Formula & Symmetry & observed & Method & Remark & Volume [Å³/atom] \\
\hline
ordered LaB$_2$O$_4$Br$_{0.5}$Cl$_{0.5}$ & P1, no. 1 & - & GGA-PBEsol & - & 13.5 \\
BiSbSe$_3$ & R3m, no. 160 & - & r2SCAN+D3(BJ) & - & 28.0 \\
Hf$_2$S$_6$Zr & C2/m, no. 12 & - & PET-OMat-S+D3(BJ) (machine-learned potential) & - & 21.6 \\
2H-WSSe & P63mc & - & PET-OMAD-S+D3(BJ) (machine-learned potential) & - & 17.6 \\
α-quartz GeO$_2$ & P3$_2$21, no. 154 & volume 13.54 Å³/atom (298 K, diffraction) & GGA-PBEsol & - & 13.6 \\
ordered Ga$_{0.5}$Al$_{0.5}$As$_{0.25}$P$_{0.75}$ & Fmm2, no. 42 & - & GGA-PBE & - & 21.5 \\
GaAlNAs & P3m1 & - & GGA-PBE & - & 16.7 \\
ordered Al$_{0.75}$Ga$_{0.25}$P & P$\bar{4}$3m, no. 215 & - & PBE+D3(BJ) & - & 20.3 \\
La4Mg3Zn & Im-3m & - & r2SCAN meta-GGA & - & 30.0 \\
Ti3VC2N2 & C2/m & - & MACE-MPA-0 (machine-learned potential) & - & 9.6 \\
HfO$_8$TiVW & Pm, no. 6 & - & GGA-PBEsol & - & 17.9 \\
AlNbRu$_2$ & P4/mmm, no. 123 & AlNbRu2 (Fm-3m): volume 14.43 Å³/atom (diffraction) & PET-MAD-S 1.6 (machine-learned potential) & - & 14.7 \\
FeAl & Pm-3m & volume 12.32 Å³/atom (diffraction) & GGA-PBE & - & 12.0 \\
alpha-Bi$_2$O$_3$ & - & volume 16.47 Å³/atom (diffraction) & SevenNet-l3i5 (machine-learned potential) & - & 17.1 \\
Mo$_5$Nb & Cmmm, no. 65 & - & DFT-LDA & - & 15.4 \\
In$_2$Sb$_3$ & P$\bar{3}$m1, no. 164 & - & PET-OMAD-S (machine-learned potential) & doubtful: it relaxed to a cell whose proportions differ from the given one's by over 8% & 28.7 \\